Simulation summary

Mo2C in Pbcn
functional: r2SCAN-L
average volume per atom: 12.5 Å³ per atom

aluminum iodide in P2₁/c, no. 14
functional: RPBE
remark: it relaxed far from the starting structure
average volume per atom: 72.6 Å³ per atom
lab value: volume = 41.17 Å³/atom (diffraction)

alpha-niobium dioxide
functional: RPBE
average volume per atom: 12.2 Å³ per atom
lab value: volume = 11.71 Å³/atom (diffraction)

skutterudite cobalt triarsenide in Im3̄, no. 204
functional: r2SCAN, at 300 K with vibrations
average volume per atom: 17.4 Å³ per atom
lab value: volume = 17.20 Å³/atom (diffraction)

molybdenum
functional: OFR2
average volume per atom: 15.4 Å³ per atom
lab value: volume = 15.58 Å³/atom (diffraction)

dolomite calcium magnesium carbonate in R3̄, no. 148
functional: PBE+D3
average volume per atom: 10.8 Å³ per atom
lab value: volume = 10.69 Å³/atom (diffraction)

BIBO (bismuth triborate)
functional: r2SCAN+rVV10
average volume per atom: 10.8 Å³ per atom
lab value: volume = 11.13 Å³/atom (diffraction)

Li3NiCoMnO6 in C2
functional: LDA
average volume per atom: 7.9 Å³ per atom